Calculated properties

When Au5 Nb1 (space group Cmmm) (uniaxial [001] strain of -2.4%) is calculated with optB88-vdW, the V/N is 18.0 Å^3/atom. We ran DFT (PBEsol) on Au1 Cu1 Mg1 Zn1 (space group F-43m) (remark: without LO-TO splitting) and found that its highest-frequency Γ mode without LO–TO splitting is 262 cm^-1. When S6 Sn1 Ti1 Zr1 (space group Cm) (+1.6% equibiaxial strain in (001)) is calculated with MACE-MPA-0+D3(BJ) (machine-learned potential) (remark: without LO-TO splitting), the highest-frequency Γ mode without LO–TO splitting is 333 cm^-1. When Ru1 Ta2 (space group P-3m1) is calculated with HSE06 hybrid DFT (remark: without LO-TO splitting), the highest-frequency Γ mode without LO–TO splitting is 212 cm^-1. When Ba1 Ni1 Sn3 (space group I4mm) (+1% equibiaxial strain in (001)) is calculated with PET-OMAD-S (machine-learned potential) (remark: without LO-TO splitting), the highest-frequency Γ mode without LO–TO splitting is 201 cm^-1. We ran r2SCAN meta-GGA on Ir6Zn3Al2Ga (space group Immm) and found that its V/N is 13.5 Å^3/atom. We ran MACE-MPA-0 (machine-learned potential) on Ca1 Cr1 F6 (space group R-3m) and found that its V/N is 12.6 Å^3/atom. As measured, Ca1 Cr1 F6 (R-3) has a volume of 14.54 Å³/atom (diffraction). When La1 Ni1 Sb1 (space group P6_3/mmc) is calculated with DFT (PBEsol), the out-of-plane (c-axis) ρλ product is 91.00 10⁻¹⁶ Ω m².